First-principles data

| Crystal | Space group | Case | Functional | Result | measured |
|---|---|---|---|---|---|
| Ga4AlAsP4 | Imm2 | - | HSE06 | lattice constant a 3.892 Å; lattice constant b 3.893 Å; lattice constant c 27.49 Å; density 4.024 g/cm³; mean distance to the nearest neighbour 2.377 Å; shortest distance from Ga to its first shell of neighbours 2.371 Å | - |
| Be2Ge2P3As | No. 5 | - | r2SCAN | lattice constant a 11.74 Å; lattice constant b 5.235 Å; lattice constant c 5.241 Å; density 3.814 g/cm³; mean distance to the nearest neighbour 2.221 Å; β of the conventional cell 116.5 ° | - |
| cyclododecasulfur (S) | - | biaxially strained by +1.5% in the (001) plane | r2SCAN+D3(BJ) | lattice constant a 4.697 Å; lattice constant b 9.247 Å; lattice constant c 14.45 Å; density 2.035 g/cm³; mean distance to the nearest neighbour 2.051 Å; shortest distance from S to its first shell of neighbours 2.050 Å | S (Pnnm): a = 4.725, b = 9.104, c = 14.532 Å (diffraction, on the paper's own axes); unstrained S (S12 (orthorhombic), Pnnm): density = 2.036 g/cm³ |
| TiSi2-type RuAl2 | - | biaxially strained by +1% in the (001) plane | r2SCAN | lattice constant a 4.754 Å; lattice constant b 8.059 Å; lattice constant c 8.741 Å; density 6.150 g/cm³; mean distance to the nearest neighbour 2.566 Å; shortest distance from Ru to its first shell of neighbours 2.566 Å | RuAl2 (Fddd): a = 4.715 Å (on the paper's own axes); unstrained RuAl2 (Fddd): density = 6.206 g/cm³ (X-ray) |